Simulation summary

With DFT-PBE, we obtain for Ti4MoN5 (R-3m, #166) (-2% biaxial strain in the (0001) plane) a mean in-plane stress, positive in tension of -10.66 GPa.
With vdW-DF, we obtain for AlB2N3 (Cmcm) a computed band gap of 3.06 eV.
With HSE06@PBE, we obtain for MgCd3O4 (P3m1) a computed band gap of 1.41 eV.
Calculations on Ge2N2O (Cmc21, #36) (+1% biaxial strain in the (100) plane) with DFT-PBE yield a volume of 14.5 Å³ per atom. As measured, unstrained Ge2N2O (Cmc21) has a volume of 13.68 Å³/atom (diffraction).
Calculations on Nb3W3C2N4 (Cm, #8) with RPBE yield a density of states within about 0.4 eV of the Fermi level of 0.176 states/eV per atom.
Calculations on CuP2 (copper diphosphide) (P21/c, #14) (+1.6% uniaxial strain along [010]) with HSE06+D3(BJ) yield a computed smallest direct gap of 1.506 eV.
With rev-vdW-DF2, we obtain for HfZrSnSe6 (P3m1, #156) a volume of 25.5 Å³ per atom.
Calculations on HfTa3Si4 (Pmm2, #25) with PET-MAD-S 1.6 (machine-learned potential) (remark: doubtful: it relaxed to a cell whose proportions differ from the given one's by over 8%) yield a lowest optical phonon at the zone centre (negative if imaginary) of -80.23 cm⁻¹.
With DFT-PBEsol, we obtain for Mn5CdSe (P4/mmm, #123) (-0.8% biaxial strain in the (001) plane) a lattice constant a of 3.790 Å, a lattice constant c of 6.879 Å, a density of 7.833 g/cm³, a mean distance to the nearest neighbour of 2.502 Å, a shortest distance from Cd to its first shell of neighbours of 2.680 Å and a longest distance from Cd to its first shell of neighbours of 2.695 Å.
Calculations on GaInAsSb (Pmm2, #25) (+2% uniaxial strain along [010], other dimensions held) with PET-OMat-S (machine-learned potential) yield a lowest optical phonon at the zone centre (negative if imaginary) of 51.15 cm⁻¹.
With DFT-PBEsol, we obtain for CuZr (Cm) (-2.4% biaxial strain in the (100) plane) a longest distance from Cu to its first shell of neighbours of 3.301 Å and a strain normal to the (100) plane of 3.889 %.
With r2SCAN+rVV10, we obtain for ordered GeS0.25Se0.75 (Pm, #6) (-1% uniaxial strain along [100]) an energy relative to the unstrained cell of 0.244 meV/atom and a uniaxial stress, positive in tension of -0.232 GPa.